* WSeS (tungsten sulfide selenide) in #160: vdW-DF-cx exfoliation energy 24.9 meV Å⁻²
* Li4Mn2ZnGeAs2 in #44: DFT-r2SCAN average volume per atom 16.8 Å³/atom
* FrSrSb in P63/mmc: r2SCAN+rVV10 E_f -0.85 eV/atom
* HgMnF6 in #148: r2SCAN+U average volume per atom 13.3 Å³/atom
* GdFeSi2 in #63: DFT-r2SCAN bulk elastic modulus 115 GPa
* SrHfTeO6 in P312: DFT-HSE06 net magnetic moment μ 0.00 μB/atom
* LaMg3Sb3 in P63/mmc: DFT-HSE06 calculated band gap 0.86 eV
* Ca(OH)2·H2O in #26: r2SCAN+D3 average volume per atom 8.1 Å³/atom
* LiZnAs (lithium zinc arsenide) in #129: r2SCAN+rVV10 calculated band gap 1.10 eV [experimental value: LiZnAs (F-43m): band gap = 1.51 eV (300 K, optical absorption edge)]
* MnH3P2O8 in #2: r2SCAN+U+rVV10 (remark: the magnetic order is undecided) net magnetic moment μ 0.29 μB/atom
* SbAsClF7 in #2: r2SCAN+D4 E_f -2.18 eV/atom
* Hg2TeS in #154: r2SCAN+rVV10 average volume per atom 27.8 Å³/atom
* NaMnTiF6 in P321: DFT-r2SCAN E_f -3.26 eV/atom
* ScHS2 in #36: vdW-DF3-opt2 net magnetic moment μ 0.00 μB/atom
* Sr2CaSnS4 in #10: DFT-HSE06 calculated minimum direct band gap 2.67 eV
* Tl2MnCl5 in P4/mmm: r2SCAN+U E_f -1.24 eV/atom